Calculated properties

LDA run on Cd₅S₄Se (I4/m) finished: volume per atom = 19.7 A^3/atom
PET-OMAD-S+D3(BJ) (machine-learned potential) run on ruthenium(VIII) oxide (C2/c) finished: volume per atom = 14.8 A^3/atom
LDA run on AgRhSe₂ (R3̄m) finished: volume per atom = 18.5 A^3/atom
AM05 run on Ti₄GaC₂O (P6̄m2) finished: volume per atom = 11.5 A^3/atom
r²SCAN run on VAg3 (Pm-3m) finished: volume per atom = 17.3 A^3/atom
MACE-MPA-0+D3(BJ) (machine-learned potential) run on InGaS₂ (P3m1) finished: volume per atom = 24.2 A^3/atom
PBEsol run on NiCuAl4 (P3m1), -3% biaxial strain in the (10-10) plane finished: volume per atom = 13.5 A^3/atom
HSE06+D3 run on C₄F₆ (R3̄m), pressure: 3 GPa finished: volume per atom = 11.5 A^3/atom
PBEsol run on VCuTe2 (P21/m) finished: volume per atom = 21.7 A^3/atom
PBEsol run on Sr₂Pt₃CuSn₄ (P4̄m2) finished: volume per atom = 22.5 A^3/atom
OFR2 run on Ba3Al2Ge2 (Immm) finished: volume per atom = 31.0 A^3/atom
LDA run on BaMgS₂ (Pmmn) finished: volume per atom = 24.2 A^3/atom
PET-OMat-S (machine-learned potential) run on sodium aurate (Cmcm), +1% uniaxial deformation along [010] finished: volume per atom = 16.1 A^3/atom
r²SCAN run on Ru₃Cu₂Al₅ (P2/m) finished: volume per atom = 13.1 A^3/atom
SevenNet-l3i5 (machine-learned potential) run on manganese silicide (Pm3̄m) finished: volume per atom = 11.2 A^3/atom; vs observed: MnSi (P213): volume 11.82 Å³/atom (diffraction)
SevenNet-0 (machine-learned potential) run on CuZn7 (Fm-3m) finished: volume per atom = 14.3 A^3/atom
r²SCAN run on W2C (P-31m), +2% biaxial strain in the (11-20) plane finished: volume per atom = 12.8 A^3/atom
r²SCAN run on rhombohedral lithium nickelate, pressure: 2 GPa finished: volume per atom = 8.2 A^3/atom
PBEsol0 run on Zn₃CdHg₂S₆ (P1) finished: volume per atom = 21.8 A^3/atom
r2SCAN+D3(BJ) run on Al₂B₃N₄As (Imm2) finished: volume per atom = 10.1 A^3/atom
r²SCAN run on Ag₂PbSiO₄ (P6̄m2) finished: volume per atom = 15.5 A^3/atom
MACE-MPA-0 (machine-learned potential) run on HfCrCN (P3m1) (remark: not the ground state) finished: volume per atom = 10.6 A^3/atom
PET-MAD-S 1.6+D3(BJ) (machine-learned potential) run on Po₃AsP (P2/c) finished: volume per atom = 30.0 A^3/atom
PBEsol run on Cu₇Pb (I4/mmm) finished: volume per atom = 13.0 A^3/atom